Calculated properties

Calculations on CdPbSeTe [P3m1] with r2SCAN+D3(BJ) yield a calculated band gap of 0.00 eV.
With rVV10, we obtain for D022 Al$_{3}$V [I4/mmm] ([100], [001] shear strain component = +4.5%) a calculated band gap of 0.00 eV.
With HSE06, we obtain for post-perovskite CaO$_{3}$Pt a calculated band gap of 3.02 eV.
Calculations on AsS$_{4}$Sc [P$\bar{1}$] with vdW-DF3-opt1 yield a calculated band gap of 0.89 eV.
Calculations on AlPSi [P3m1] (uniaxial [0001] strain of -4.5%, laterally clamped) with DD-PBE0 yield a calculated band gap of 1.18 eV.
Calculations on Be$_{3}$Hg$_{2}$S$_{2}$Te$_{3}$ [Imm2] with PBEsol (remark: doubtful: the gap is so narrow that the bands may be crossed or inverted) yield a calculated band gap of 0.08 eV.
With PBEsol, we obtain for Ca3Mg3Ag5Au [Cm] a calculated band gap of 0.00 eV.
With vdW-DF, we obtain for HgLi$_{2}$Se [Fm$\bar{3}$m] (remark: doubtful: the gap is so narrow that the bands may be crossed or inverted) a calculated band gap of 0.06 eV.
Calculations on BeHg$_{3}$Mg$_{2}$Te$_{6}$ [P3m1] (cell parameters taken from Mg$_{2}$BeCd$_{3}$Te$_{6}$) with TASK yield a calculated band gap of 0.65 eV.
Calculations on As$_{2}$CaCs$_{2}$Zn [P$\bar{4}$m2] with HSE06 yield a calculated band gap of 1.35 eV.
With evGW0@PBEsol, we obtain for Ge3Se4O2 [P1] (+2.4% biaxial strain in the (010) plane) a calculated band gap of 2.42 eV.
Calculations on Cd4MgS4Se [R3m] (+2.4% biaxial strain in the (11-20) plane) with r2SCAN yield a calculated band gap of 1.12 eV.
With HSE03, we obtain for Mg3PI3 [Pm] a calculated band gap of 3.01 eV.
With HISS, we obtain for AlGa$_{2}$Mo$_{3}$Sb$_{3}$ [Fmm2] (ε$_{biax}$ = -2.4% in the (100) plane, all other strains zero) a calculated band gap of 0.00 eV.
With AM05, we obtain for ordered Sn$_{0.5}$Si$_{0.5}$O$_{2}$ [I4$_{1}$/a] a calculated band gap of 1.65 eV.
Calculations on ordered In$_{0.75}$Ga$_{0.25}$As$_{0.5}$P$_{0.5}$ [Pmm2] with HISS yield a calculated band gap of 1.32 eV.
Calculations on Nb$_{5}$Zr [Cmmm] (pressure: 7.5 GPa) with PBEsol yield a calculated band gap of 0.00 eV.
With HSE06, we obtain for IrTa$_{2}$Ti [P4$_{2}$/mmc] a calculated band gap of 0.00 eV.
Calculations on Mg$_{2}$SnTe$_{5}$Zn$_{2}$ [Imm2] with PBEsol+SOC yield a calculated band gap of 0.94 eV.
Calculations on F$_{6}$MnRb$_{2}$V [Fm$\bar{3}$m] with r2SCAN yield a calculated band gap of 2.18 eV.
Calculations on KMg4Sb3 [R-3m] with LDA yield a calculated band gap of 0.56 eV.
With HSE06, we obtain for ordered Sn$_{0.5}$Si$_{1.5}$GeN$_{4}$ [Pm] a calculated band gap of 4.12 eV.
Calculations on CuMgRhZn [Pmmm] with HISS yield a calculated band gap of 0.00 eV.
Calculations on CaSnO2 [Pmmn] with HSE06 yield a calculated band gap of 1.23 eV.
With HSE06, we obtain for K$_{2}$O$_{3}$Ti [Imm2] a calculated band gap of 5.00 eV.
Calculations on BeCd2Te3 [P3m1] with DD-r2SCANH+SOC yield a calculated band gap of 1.94 eV.
Calculations on AlCaGe$_{2}$In [P3m1] with HISS yield a calculated band gap of 0.00 eV.
With HSE06, we obtain for Be2CdZn2S5 [R3m] (at 12 GPa) a calculated band gap of 3.02 eV.
With HISS, we obtain for ordered In$_{0.6}$Ga$_{0.4}$As$_{0.4}$P$_{0.6}$ [R3m] a calculated band gap of 1.08 eV.
With HSE06, we obtain for SnGe7 [I-42m] a calculated band gap of 0.00 eV. As measured, SnGe7 (alloy, Fd-3m) has a band gap of 0.44 eV (film, 295 K, micro-photoluminescence peak of the direct band-edge emission).
Calculations on Al$_{2}$FePd [P4/mmm] with HSE06 yield a calculated band gap of 0.00 eV.
Calculations on ordered Hf$_{0.25}$Zr$_{0.75}$Se$_{0.25}$Te$_{1.75}$ [Pm] with r2SCAN+D3(BJ) yield a calculated band gap of 0.00 eV.